{"formula": "CrTiMoO₈", "sg": "P2₁/m", "xc": "r2SCAN+rVV10", "cell volume per atom [Å^3/atom]": 13.7}
{"formula": "Li₃Hf₉N₁₁", "sg": "P6₃mc", "xc": "r²SCAN", "cell volume per atom [Å^3/atom]": 11.2}
{"formula": "CsPd₂InGe", "sg": "P4/nmm", "case": "spin polarization neglected", "xc": "r2SCAN+rVV10", "cell volume per atom [Å^3/atom]": 24.2}
{"formula": "Zn₃B₄O₉", "sg": "Cmm2", "xc": "HSE", "cell volume per atom [Å^3/atom]": 8.0}
{"formula": "HfS₂", "sg": "P6₃mc", "xc": "r2SCAN+D4", "cell volume per atom [Å^3/atom]": 23.1}
{"formula": "HfP₂S₆", "sg": "R3", "xc": "r2SCAN+rVV10", "cell volume per atom [Å^3/atom]": 23.2}
{"formula": "InRe₃N₆", "sg": "P3₁", "xc": "r²SCAN", "cell volume per atom [Å^3/atom]": 11.8}
{"formula": "Y₈AgIn₇O₂₄", "sg": "P1̄", "xc": "r2SCANh", "cell volume per atom [Å^3/atom]": 12.9}
{"formula": "CoRhGa₂", "sg": "P4/mmm", "xc": "r²SCAN", "cell volume per atom [Å^3/atom]": 12.6}
{"formula": "MnP-type PtSi", "xc": "r²SCAN", "cell volume per atom [Å^3/atom]": 15.1, "observed": "volume 14.79 Å³/atom (diffraction)"}
{"formula": "As₂S₉", "sg": "R32", "xc": "r2SCAN+rVV10", "cell volume per atom [Å^3/atom]": 31.3}
{"formula": "Ti₂Co", "sg": "I4/mmm", "xc": "r²SCAN", "cell volume per atom [Å^3/atom]": 14.4, "observed": "Ti2Co (Fd-3m): volume 12.70 Å³/atom (diffraction)"}